According to r2SCAN+rVV10, SiOI2 (C2) has a heat of formation of -1.33 eV per atom. At the r2SCAN level, orthorhombic Bi₂K₂O₁₂Ta₂W (Ama2, no. 40) shows a density ρ of 8.05 g/cc, an energy relative to competing phases of 18 meV atom⁻¹ and an atomisation energy per atom of 5.75 eV per atom. At the r2SCAN level, tetragonal Ce₃GeO₈ (I4̄2m, no. 121) shows an electronic dielectric permittivity εel (r2SCAN meta-GGA) of 6.42. At the isotropic Eliashberg theory in PBEsol level, hexagonal AgAuRa (P6̄m2, no. 187) shows an isotropic Migdal–Eliashberg critical temperature of 0.0 K. According to HSE06, PbAu2Cl8 (I422) has a computed smallest valence-to-conduction band separation at the same k-point of 2.45 eV. At the r2SCAN level, NaLiAl (Imma) shows a magnetic moment per atom of 0.00 μ_B/atom. According to vdW-DF3-opt2, monoclinic Br₄PSZr₄ (Pm, no. 6) has a magnetic moment per atom of 0.00 μ_B/atom. At the r2SCAN+rVV10 level, RbKNa2Br4 (R-3m) shows a ground-state exciton binding energy including lattice screening of 0.4237 eV, a radius of the lowest excitonic state with phonon screening of 4.7 Å, a relative weakening of the lowest-lying exciton's binding by ionic polarisation of 30 % and a 90th-percentile phonon energy weighted by contribution to ionic screening of 23 meV. At the r2SCAN+rVV10 level, Tl3SbS3 (R3m) shows a hole effective mass in the heaviest direction of 0.75 m_e, a VB1–VB2 splitting at the VBM of 0.47 eV, a smallest splitting between the lowest and next conduction bands near the conduction band minimum of 1.31 eV, a minimum splitting between the top two valence bands near the VBM of 0.14 eV and an average effective mass of the heavier carrier of 0.71 m_e. When Tl3SbS3 (R3m) is measured, the hole mass is 0.196 m_e (light holes, 10 K, from exciton line shapes in wavelength-modulated reflection). At the r2SCAN+rVV10 level, Ba3Hg10In (Immm) shows a heat of formation of -0.48 eV per atom. According to GW (G0W0 from r2SCAN), monoclinic Hg₃S₄Tl₂ (C2/c, no. 15) (start: r²SCAN) has a computed energy band gap of 2.48 eV. In the lab, it shows an optical gap of 2.05 eV (at an unstated temperature). At the r2SCAN level, B19 PtTi (remark: the magnetic order is undecided) shows a magnetic moment per atom of 0.00 μ_B/atom. According to r2SCAN, orthorhombic potassium metasilicate (K₂SiO₃) (Cmcm, no. 63) has a density ρ of 2.59 g/cc and an atomisation energy per atom of 5.00 eV per atom. Measurements on K2SiO3 (orthorhombic) find a density of 2.417 g/cm³. At the r2SCAN level, trigonal strontium perrhenate (SrRe₂O₈) (P3̄, no. 147) shows an average volume per atom of 19.4 A^3/atom. At the HSE06 level, anti-Ruddlesden-Popper Ca₄OSb₂ (I4/mmm, no. 139) shows a magnetic moment per atom of 0.00 μ_B/atom. According to r2SCAN, monoclinic O₆PdSr₂Ti (C2/m, no. 12) has an average volume per atom of 12.0 A^3/atom. According to PBEsol with the coupling to phonons, cubic CIrSc (P2₁3, no. 198) has a Sommerfeld coefficient of 3.55 mJ/(mol K²). According to r2SCAN+rVV10, monoclinic C₄N₄PbRu (P2₁, no. 4) has a frequency of the lowest-lying optic mode at the zone centre of 18 cm-1 and an ω_max(Γ) with LO–TO splitting of 2249 cm-1. At the G0W0 from r2SCAN (with r2SCAN's spin-orbit coupling added) level, tetragonal CsMgSb (P4/nmm, no. 129) shows a computed lowest direct G₀W₀ quasiparticle gap including SOC of 1.72 eV and a computed difference between the direct and fundamental band gaps (G0W0+SOC) of 0.09 eV. According to Boltzmann equation in PBEsol, tetragonal CeO₄Th (P4/mmm, no. 123) (temperature: 300) has an average lattice thermal conductivity at 300 K (PBEsol) of 11.6 W/m·K. At the HSE06 level, tetragonal La₂S₄Yb (I4̄2d, no. 122) shows a computed energy band gap of 1.73 eV. According to r2SCAN, Li2IrAl (F-43m) has a density ρ of 7.38 g/cc, an energy relative to competing phases of 35 meV atom⁻¹, an atomisation energy per atom of 3.96 eV per atom and a total DOS at the Fermi energy of 0.27 per eV per atom. According to r2SCAN, CdGeN2 (I-42d) has an effective mass of electrons of 0.15 m_e. At the r2SCAN+rVV10 level, PtSi3P2 (P1) shows a magnetic moment per atom of 0.00 μ_B/atom.